LiBiO₂ (P2₁/m)
functional: HSE06+D3
calculated energy gap: 3.48 eV

Na₃Ba₃Sb₂Bi (P-62m)
functional: MVS
calculated energy gap: 1.46 eV

HfZr₂Pt₄Bi₄ (I-42m), using the HfZr₂Pt₄Sb₄ cell parameters
functional: HSEsol
calculated energy gap: 0.76 eV

Ba₃BiO (Pm-3m), (111) plane strained biaxially by -1%
functional: HSE06
calculated energy gap: 0.00 eV

TaMo7 (Immm)
functional: HISS
calculated energy gap: 0.00 eV

C₁₀H₃₄N₄Li₂O₂₂P₄ (P-1)
functional: DD-r²SCANH
calculated energy gap: 7.66 eV

TaTiN (P4/nmm)
functional: r2SCAN
calculated energy gap: 0.00 eV

LiVPtHg (F-43m), on the lattice of LiVPtZn
functional: HSE12+SOC
calculated energy gap: 0.77 eV

Si₃Ge₅ (R3m)
functional: PBEsol
calculated energy gap: 0.32 eV

CaSrZr₂O₆ (I-42m), pressurized to 4 GPa
functional: GW (G0W0 from HSE06)
calculated energy gap: 6.07 eV

MgGa₂SSe₃ (P1)
functional: r2SCAN
calculated energy gap: 2.62 eV

Zr8C4O (P-4m2), +1% biaxial strain in the (001) plane
functional: PBEsol
calculated energy gap: 0.00 eV

HfCuSn (P-62m)
functional: OFR2
calculated energy gap: 0.00 eV

Ir₂CoPdSi₂ (P3m1), (0001) plane strained biaxially by -3%
functional: HSEsol
calculated energy gap: 0.00 eV

BaSn₂Te₃ (P-3m1)
functional: B1WC
calculated energy gap: 1.19 eV

MnAs₂O₆ (P-31m)
functional: HSE06
calculated energy gap: 3.14 eV

SnPt2S2Se4 (P3m1)
functional: HSE06+D3(BJ)
remark: doubtful
calculated energy gap: 0.21 eV

RbTlAu₂I₄ (I222)
functional: LC-ωPBE
calculated energy gap: 8.33 eV

MnPtPdSi (F-43m), pressurized to 4 GPa
functional: PBEsol
calculated energy gap: 0.00 eV

Tl2Ga2S3Se (R3m)
functional: r²SCANh
calculated energy gap: 0.80 eV

CaPdPO₆ (P312), -3.6% biaxial strain parallel to (0001), zero out-of-plane strain
functional: HSE06
calculated energy gap: 0.00 eV

La₂Cu₂PbSn (P-6m2), (0001) plane strained biaxially by -1.6%
functional: LDA
calculated energy gap: 0.00 eV

α′-Ag₃In, +1.2% [111] uniaxial strain
functional: HSE06
calculated energy gap: 0.00 eV

BaSCl (C2/m)
functional: sX-LDA
calculated energy gap: 2.83 eV

delafossite AgScO2 (R-3m)
functional: B3LYP
calculated energy gap: 3.83 eV
measured: optical gap 3.8 eV (powder, diffuse reflectance)

Al₅GaP₅As (Pmm2), under +6.75% shear between [001] and [010]
functional: HSE06
calculated energy gap: 1.72 eV

Fe2ZnSi (P4/mmm), +4.5% uniaxial strain along [001]
functional: PBEsol
calculated energy gap: 0.00 eV

Y₄AsP₂Se (P2/m)
functional: PBEsol
calculated energy gap: 0.00 eV

Ti₂PtNiSi₂ (R3m), -1.2% [11-20] uniaxial strain
functional: BLYP
calculated energy gap: 0.83 eV

Mg2ZnBN3 (P63/mmc), -1.5% biaxial strain in the (0001) plane
functional: PBEsol
calculated energy gap: 0.92 eV

CdSn3S4 (R-3m)
functional: HSE06
calculated energy gap: 0.29 eV

MgCdSn4O6 (Pm)
functional: DSH
calculated energy gap: 0.85 eV